Simulation summary

palladium silicide (Pd2Si) (I4/mmm, tetragonal), (100)-oriented surface | r²SCAN | electron work function: 4.83 eV; vs measured: Pd2Si (P-62m): work function = 5.1 eV (approximate mid-value of reported values)
Ca3 Ge3 Tl2 (Pnma, orthorhombic), (114)-oriented surface | r²SCAN | electron work function: 3.83 eV
layered perovskite Sr2MoO4 (I4/mmm), (100) surface | PBEsol | electron work function: 1.84 eV
Ba1 Pd5 Si2 (Immm, orthorhombic), (103)-oriented surface | r²SCAN | electron work function: 3.72 eV
Sm-type gadolinium metal, (10-14)-oriented surface | r²SCAN | electron work function: 3.28 eV; vs measured: Gd (P63/mmc): work function = 3.1 eV
Ni2TaGa (Fm-3m), (331) surface, no spin | r²SCAN+rVV10 | electron work function: 4.85 eV
Y2Zr3Si4 (P21/c), (001) surface | r²SCAN+rVV10 | electron work function: 3.49 eV
YMgAl (P-62m), (30-31) surface | r²SCAN | electron work function: 3.71 eV
B2 FeRh (Pm-3m), (110) surface | r²SCAN | electron work function: 4.78 eV
Nb1 Pd1 Ti2 (P4/mmm, tetragonal), (110)-oriented surface | r²SCAN | electron work function: 4.20 eV
Ba3Sn5 (Cmcm), (110) surface | r²SCAN | electron work function: 2.93 eV
Au1 Hg1 Pd2 (Fm-3m, cubic), (111)-oriented surface | r²SCAN | electron work function: 4.64 eV
ScTi2PN (Cmcm), (130) surface | r²SCAN | electron work function: 3.49 eV
Co2 Ir1 (Cmcm, orthorhombic), (001)-oriented surface, no spin | r²SCAN+rVV10 | electron work function: 5.45 eV
YAu4Si2 (Cmmm), (150) surface | r²SCAN | electron work function: 4.43 eV
H2 Ti3 (Immm, orthorhombic), (011)-oriented surface | r²SCAN | electron work function: 3.33 eV
Cr1 Ge1 O2 (R-3m, rhombohedral), (11-1)-oriented surface | r²SCAN | electron work function: 4.09 eV
Ge1 La2 Pt3 (R-3m, rhombohedral), (0001)-oriented surface | r²SCAN | electron work function: 2.31 eV
Cu1 Li2 P1 (P6_3/mmc, hexagonal), (0001)-oriented surface | r²SCAN+rVV10 | electron work function: 1.65 eV
Fe1 Ga5 U1 (P4/mmm, tetragonal), (001)-oriented surface | r²SCAN | electron work function: 4.07 eV
Ta4GaSi (P4/mcc), (221) surface | r²SCAN | electron work function: 4.20 eV
Li2CaAg (Pnna), (110) surface | r²SCAN | electron work function: 2.84 eV
C54 TiSi2 (Fddd), (311) surface | r²SCAN | electron work function: 4.14 eV; vs measured: TiSi2 (Fddd): work function = 4.1 eV
Sb5 Se8 (F-43m, cubic), (100)-oriented surface | r²SCAN | electron work function: 4.80 eV